Simulation summary

Task: estimate the MACE-MPA-0 (machine-learned potential) result for trigonal CoZnTe2 (cobalt zinc telluride) (space group P3m1, no. 156).
Answer: lowest optical phonon at the zone centre (negative if imaginary) 46.68 cm⁻¹

Q: What does PBE give for rhombohedral Fe3SnSi (iron tin silicide) (space group R3m, no. 160) (+1% biaxial strain in the (0001) plane)?
A: The lattice constant a is 5.177 Å, the lattice constant c is 18.88 Å, the density is 7.147 g/cm³, the mean distance to the nearest neighbour is 2.484 Å, the shortest distance from Si to its first shell of neighbours is 2.458 Å and the longest distance from Si to its first shell of neighbours is 2.595 Å.

Experimentally, BaS (Fm-3m) has a volume of 32.58 Å³/atom (diffraction).
Q: What does PET-MAD-S 1.6 (machine-learned potential) give for rock-salt BaS?
A: The volume is 33 Å³/atom.

Task: estimate the r2SCAN result for cubic I1 K1 O6 Pb2 (space group Fm-3m, no. 225) (remark: doubtful).
Answer: hole mass (harmonic mean over directions) 2.408 m_e

Q: What does rev-vdW-DF2 give for Mo3ReS5Se3 (space group P3m1)?
A: The density of states within about 0.4 eV of the Fermi level is 0.252 states/eV per atom.

Q: What does HSE06@PBE give for tetragonal Br1 Cl1 In1 Tl1 (space group P4mm, no. 99)?
A: The theoretical smallest direct gap is 1.831 eV.

Task: estimate the r2SCAN+rVV10 result for monoclinic Mo4 Se7 Te1 (space group Pm, no. 6) (+4.5% biaxial strain in the (001) plane, other dimensions held).
Answer: theoretical smallest direct gap 0.880 eV

Task: estimate the r2SCAN result for trigonal Se1 Sn1 Te1 (space group P3m1, no. 156) (on the lattice of PtSeTe).
Answer: theoretical band gap 0.0 eV

Q: What does r2SCAN give for cubic NaLaTi2O6 (sodium lanthanum titanium oxide) (space group Fm-3m, no. 225) (at 6 GPa)?
A: The lattice constant a is 7.676 Å, the density is 5.192 g/cm³, the mean distance to the nearest neighbour is 2.078 Å, the shortest distance from O to its first shell of neighbours is 1.919 Å, the longest distance from O to its first shell of neighbours is 1.919 Å and the change in volume is -2.808 %.

Task: estimate the PBEsol result for tetragonal Cd-Pd-Au compound CdPd6Au (space group P4/mmm, no. 123).
Answer: density 12.86 g/cm³, mean distance to the nearest neighbour 2.781 Å, lattice constant a 3.939 Å, lattice constant c 7.889 Å and mean distance from the Cd site to its 12 nearest neighbours 2.792 Å

Task: estimate the rigid-ion Morse (force field) result for tetragonal Sr2TiSnO6 (strontium titanium tin oxide) (space group P4/mmm, no. 123).
Answer: volume 13 Å³/atom

Task: estimate the PET-OMAD-S (machine-learned potential) result for orthorhombic Ti-V-Re compound TiVRe (space group Imma, no. 74).
Answer: bulk modulus 197 GPa

Q: What does LDA give for BaHfZn2 (space group P4/mmm) (+2% uniaxial strain along [110])?
A: The density of states within about 0.2 eV of the Fermi level is 0.677 states/eV per atom.

Task: estimate the PBE result for rhombohedral Al1 Ni2 O6 Sb1 (space group R3, no. 146) (+2% biaxial strain in the (0001) plane).
Answer: largest spin moment on one atom 1.484 μB, energy relative to the unstrained cell 8.218 meV/atom and mean in-plane stress, positive in tension 6.581 GPa

Q: What does PBEsol give for trigonal Mg-Cd compound Mg3Cd5 (space group P3m1, no. 156) (+1.5% uniaxial strain along [1-100])?
A: The volume is 21 Å³/atom.

Task: estimate the PBEsol result for monoclinic Mn2ZnS3 (manganese zinc sulfide) (space group C2/c, no. 15) (remark: not the ground state).
Answer: theoretical band gap 0.0 eV

Task: estimate the r2SCAN result for orthorhombic PtSi (-2.25% biaxial strain in the (010) plane).
Answer: density of states within about 0.2 eV of the Fermi level 0.207 states/eV per atom and mean in-plane stress, positive in tension -6.383 GPa

Task: estimate the PBE result for In2O3 (space group Pnma) (remark: doubtful: it includes the strain energy of another functional's geometry).
Answer: energy relative to the Ia-3 structure 234.8 meV/atom

Task: estimate the PBEsol result for cubic Ti-Co compound TiCo (space group Pm-3m, no. 221).
Answer: volume 13 Å³/atom

Task: estimate the PBE result for orthorhombic CsO (cesium oxide) (space group Immm, no. 71) (on the lattice of RbO).
Answer: lowest optical phonon at the zone centre (negative if imaginary) 80.60 cm⁻¹

When unstrained GaP (F-43m) is measured, the volume is 20.24 Å³/atom (diffraction).
Task: estimate the PBE+D3 result for cubic GaP (+1% uniaxial strain along [110]).
Answer: volume 21 Å³/atom

Task: estimate the LDA result for orthorhombic Ta3N5 (tantalum nitride) (space group Imm2, no. 44) (+3% biaxial strain in the (001) plane).
Answer: hole mass (harmonic mean over directions) 1.271 m_e, energy relative to the unstrained cell 32.91 meV/atom and mean in-plane stress, positive in tension 15.08 GPa

Q: What does HSE06 give for cubic perovskite GeTiO3?
A: The theoretical band gap is 3.2 eV.

Q: What does PBEsol give for cubic RuGe (ruthenium germanide) (space group Pm-3m, no. 221) (-2.4% uniaxial strain along [001])?
A: The volume is 13 Å³/atom.